{"formula": "trigonal Na5SbF4", "sg": "#164", "xc": "r²SCAN+rVV10, from the optical spectrum", "plasma energy of the free electrons [eV]": 4.36}
{"formula": "Zr5CuBi3", "sg": "P63/mcm", "xc": "a learned potential, at 300 K with vibrations, on a structure that the potential relaxed and DFT didn't", "volume at 300 K with vibrations by a learned potential [Å³ per atom]": 21.51, "experiment": "volume = 22.81 Å³/atom (293 K, diffraction)"}
{"formula": "Ta2O4(TeO3)", "sg": "C2", "xc": "r²SCAN, of the electrons alone, at long wavelengths", "birefringence": 0.062, "refractive index": 2.242}
{"formula": "rhombohedral In2SCl3", "sg": "#166", "xc": "hybrid DFT (HSE06)", "computed band gap [eV]": 1.1}
{"formula": "monoclinic Tl2VO2F3", "sg": "#8", "xc": "DFT (r2SCAN)", "static dielectric constant": 16}
{"formula": "hexagonal LaIr3Ga2", "sg": "#191", "xc": "DFT (r2SCAN)", "formation energy [eV per atom]": -0.7}
{"formula": "Mg3(BO3)2", "sg": "R-3c", "xc": "r²SCAN+rVV10", "mean electron effective mass [electron masses]": 0.47}
{"formula": "orthorhombic NaInI4", "sg": "#31", "xc": "DFT (r2SCAN)", "electronic permittivity": 3.69}
{"formula": "fcc MoH", "xc": "DFT-PBE", "formation energy [eV per atom]": 0.0}
{"formula": "ScCoSn", "sg": "Pnma", "xc": "DFT (r2SCAN)", "volume [Å³ per atom]": 19}
{"formula": "rhombohedral Y2Ge2NH", "sg": "#160", "xc": "DFT (r2SCAN)", "density [g/cm³]": 5.27, "energy above competing phases [meV/atom]": 47, "cohesive energy [eV/atom]": 4.87, "states at Fermi level [per eV per atom]": 0.02}
{"formula": "tetragonal NaReO4", "sg": "#88", "xc": "hybrid DFT (HSE06)", "computed band gap [eV]": 5.0}
{"formula": "LiMg2IO6", "sg": "R3", "xc": "hybrid DFT (HSE06)", "computed band gap [eV]": 4.8}
{"formula": "orthorhombic ScPd3Ag", "sg": "#65", "xc": "DFT (r2SCAN)", "resistivity at 300 K [μΩ cm]": 7}
{"formula": "cubic RbClO4", "sg": "F-43m", "xc": "hybrid DFT (HSE06)", "computed least direct gap [eV]": 7.24}
{"formula": "monoclinic BaHf2S4", "sg": "#10", "xc": "DFT (r2SCAN)", "volume [Å³ per atom]": 25}